Simulation summary

Compound & Symmetry & Case & lab value & Theory & Result \\
\hline
CdGePSb & R3m & - & - & DFT (PBEsol) & density of states within about 0.2 eV of the Fermi level 0.520 states/eV per atom; mean Fermi velocity 3.703 10⁵ m/s \\
L10 NiFe & - & at a pressure of 20 GPa & NiFe (alloy, Fm-3m) at ambient pressure: ordered moment 2.6 μB (for Fe, neutron diffuse scattering) & DFT (PBEsol) & density of states within about 0.2 eV of the Fermi level 0.603 states/eV per atom; mean Fermi velocity 4.772 10⁵ m/s; spin polarisation near the Fermi level -27.88 %; largest spin moment on one atom 2.518 μB \\